With DFT-PBEsol, we obtain for YRbS$_2$ (R$\bar{3}$m) a calculated largest gap near E$_F$ of 2.152 eV and a calculated E$_{gap}$ (HOMO-LUMO) of 2.152 eV. Measurements on YRbS2 (R-3m) find an optical gap of 4.04 eV (at room temperature, from photoluminescence excitation spectra, on an Eu-doped single crystal).